Calculated properties

When Cl<sub>2</sub>HgO<sub>2</sub>Pb<sub>2</sub> (space group C2/m) is calculated with PBEsol, the volume is 21.6 Å³/atom.
When C<sub>4</sub>Ta<sub>7</sub>Zr (space group P3m1) is calculated with HSEsol, the volume is 13.8 Å³/atom.
When Cd<sub>5</sub>PbS<sub>6</sub> (space group C2/m) is calculated with PET-OMat-S (machine-learned potential), the volume is 21.9 Å³/atom.
When In<sub>2</sub>Pd (space group Fddd) is calculated with MACE-MPA-0 (machine-learned potential), the volume is 21.2 Å³/atom.
We ran PET-OMat-S (machine-learned potential) on Ru2PtNiAl4 (space group P4/mmm) and found that its volume is 13.5 Å³/atom.
We ran PBEsol on Ca2Ga4SnGe (space group Cmmm) and found that its volume is 20.6 Å³/atom.
When Sc<sub>2</sub>SnZn<sub>2</sub> (space group C2/m) is calculated with PET-OMat-S (machine-learned potential), the volume is 19.5 Å³/atom.
When rutile O<sub>2</sub>V (space group P4<sub>2</sub>/mnm) is calculated with PBEsol, the volume is 9.6 Å³/atom. Experiment gives it a volume of 9.77 Å³/atom (diffraction).
We ran r²SCAN on NiPt<sub>3</sub>Si<sub>8</sub> (space group Pm-3m) and found that its volume is 15.3 Å³/atom.
We ran PBEsol on SrAg5In (space group I-4m2) and found that its volume is 20.2 Å³/atom.
We ran PBEsol on Ga<sub>2</sub>InLa<sub>3</sub>Rh<sub>2</sub> (space group Amm2) and found that its volume is 23.3 Å³/atom.
When Ag<sub>3</sub>Cu<sub>5</sub>Ti (space group Imm2) is calculated with EAM (force field), the volume is 14.7 Å³/atom.
When Ag<sub>4</sub>AlAu<sub>4</sub> (space group Cm) is calculated with PBEsol, the volume is 16.6 Å³/atom.
We ran PBEsol on GeO<sub>4</sub>Ra<sub>2</sub> (space group I4/mmm) and found that its volume is 15.7 Å³/atom.
We ran PBEsol on CuTa (space group P4/nmm) and found that its volume is 14.6 Å³/atom.
When CaNaSnTl (space group F-43m) is calculated with PET-MAD-S 1.6 (machine-learned potential), the volume is 27.4 Å³/atom.